Computed values

In experiments on FeMo (P42/mnm), the density is 9 g/cm³. FeMo in Pm-3m was studied in DFT-PBE, where its mass per unit volume equals 9.258 g/cm³, its mean distance to the closest neighbouring atom equals 2.605 Å, its unit-cell edge length a equals 3.008 Å and its mean distance d_avg of the 8 nearest atoms from the Fe site equals 2.605 Å. Sc2GaPAs2 in P-6m2 was studied in SevenNet-l3i5 (machine-learned potential) (remark: without LO-TO splitting), where its maximum zone-center phonon frequency (no LO-TO splitting) equals 385 cm^-1. MnFe2Pd9 in P4/mmm was studied in MACE-MPA-0 (machine-learned potential), where its volume per atom equals 15.0 Å3/atom. In the lab, SrZrO3 (Pnma) shows a volume of 13.79 Å³/atom (diffraction). Within DFT-PBE, cubic strontium zirconium trioxide is found to have a volume per atom of 14.5 Å3/atom. When unstrained AuSn2 (Pbca) is measured, the volume is 23.72 Å³/atom (diffraction). Within DFT-PBE, AuSn2 in Pbca (+0.75% biaxial strain in the (001) plane) is found to have a volume per atom of 25.7 Å3/atom. In the lab, KBr (Fm-3m) shows a band gap of 7.5 eV. Within hybrid DFT (HSE06), KBr in Pm-3m is found to have a calculated direct gap E_g,dir of 5.348 eV. Within DFT-PBEsol, a 2D sheet of CNH6F is found to have an average in-plane Young's modulus Y_2D of 7.99 N/m. CsMn2F7 in Cmmm was studied in PBE+U, where its highest spin magnetic moment among all atomic sites equals 3.840 μ_B. Within r2SCAN+rVV10, CdGePb2O4 in I4mm is found to have a volume per atom of 17.4 Å3/atom. Within GFN1-xTB (tight binding), ordered Pb3Hg0.5Zn0.5Se4 in P2/m is found to have a volume per atom of 25.1 Å3/atom. Zr2CSn MAX phase (-0.8% uniaxial strain along [11-20]) was studied in PET-MAD-S 1.6 (machine-learned potential), where its volume per atom equals 18.1 Å3/atom. HfSiC2 in R3m was studied in DFT (LDA) (remark: doubtful), where its directional harmonic mean hole mass ⟨1/m_h*⟩⁻¹ equals 1.156 m₀. Within MACE-MPA-0 (machine-learned potential), V3InN4 in Pm-3m (remark: not the ground state) is found to have an isotropic aggregate V_P of 6.822 km s⁻¹, a transverse acoustic velocity v_T in polycrystalline form of 3.100 km s⁻¹ and a Debye temperature Θ_D from the average sound velocity of 479.2 K. Within PW91, InAgO in Cmme (at 15 GPa) is found to have a mean density of states in a window of roughly ±0.4 eV centred on E_F of 0.153 states/eV per atom. Within PBEsol+D3, InGaAlP3 in P3m1 is found to have a formation enthalpy of -0.36 eV atom⁻¹. Within PBE+U, Ba2InVO6 in P-3m1 is found to have a formation enthalpy of -2.67 eV atom⁻¹. NbW3 in Fm-3m was studied in DFT (r2SCAN), where its calculated E_g equals 0.00 eV. Within DFT-PBE, RuIr in R-3m is found to have a formation enthalpy of -0.01 eV atom⁻¹. In the lab, unstrained SiO2 (P42/mnm) shows a = 4.177, c = 2.666 Å (single crystal, 297 K, single-crystal X-ray diffraction). In the lab, unstrained SiO2 (stishovite, P42/mnm) shows a density of 4.29 g/cm³ (from X-ray cell). stishovite (SiO2) in P42/mnm (+1.5% uniaxial strain along [110]) was studied in DFT-PBEsol, where its unit-cell edge length a equals 4.228 Å, its unit-cell edge length c equals 2.673 Å, its mass per unit volume equals 4.177 g/cm³, its mean distance to the closest neighbouring atom equals 1.767 Å, its minimum distance from Si to its nearest neighbors equals 1.762 Å and its longest center-to-vertex distance in the Si coordination polyhedron equals 1.847 Å. Experiment gives SnS (Fm-3m) a volume of 24.39 Å³/atom (diffraction). Within LDA+SOC, rocksalt stannous sulfide is found to have a volume per atom of 23.1 Å3/atom. Within PBE+D3, AuHO in Aem2 is found to have a calculated direct gap E_g,dir of 0.383 eV. Within DFT-PBE, ordered Ba0.5Sr0.5MnO3 in P4/mmm (on the lattice of BaSrTa2O6) is found to have a total DOS at the Fermi energy of 0.500 states/eV per atom, a spin polarisation near the Fermi level of 0.99 % and a highest spin magnetic moment among all atomic sites of 3.216 μ_B. Within hybrid DFT (HSE06), ordered Si0.5Ge0.5 in Cm (+0.8% biaxial strain in the (010) plane) is found to have a calculated direct gap E_g,dir of 1.615 eV. ZrSn3S8 in P-3m1 (on the lattice of ZrSn3Se8) was studied in rVV10, where its mean distance to the closest neighbouring atom equals 2.668 Å and its mean distance d_avg of the 3 nearest atoms from the S site equals 2.668 Å. Within PET-OMat-S+D3(BJ) (machine-learned potential), ordered AlSe0.5S0.5 in P-6m2 is found to have a polycrystalline shear modulus in the Voigt-Reuss-Hill approximation of 18.29 GPa, a VRH Young's modulus of 46.01 GPa, an elastic tensor component C11 of 97.38 GPa, an elastic tensor component C12 of 30.17 GPa, an elastic tensor component C13 of 11.29 GPa and an elastic tensor component C33 of 32.57 GPa. La3Fe2AlO9 in Cmmm was studied in PET-OMat-S (machine-learned potential), where its min. optical phonon freq. at Γ (imag. as negative) equals -111.3 cm^-1. In the lab, unstrained Mn3ZnN (Pm-3m) shows a volume of 11.88 Å³/atom (diffraction). Mn3ZnN in Pm-3m (-3% biaxial strain in the (001) plane) was studied in DFT-PBEsol, where its volume per atom equals 9.9 Å3/atom. Cd4S3Se in Pm was studied in PET-OMat-S (machine-learned potential), where its volume per atom equals 27.1 Å3/atom. Au2BiSn in P-6m2 was studied in DFT-PBE, where its calculated E_g equals 0.00 eV. Sc2AlN3 in C2/m was studied in revPBE (remark: doubtful: it includes the strain energy of another functional's geometry), where its formation enthalpy equals -1.66 eV atom⁻¹. Within WC, Mo2Zr2TiN5 in R-3m is found to have a volume per atom of 10.6 Å3/atom. Experimentally, SnO2 (P42/mnm) has a volume of 11.92 Å³/atom (diffraction). tin(IV) oxide in P6_222 was studied in DFT-PBE, where its volume per atom equals 23.3 Å3/atom.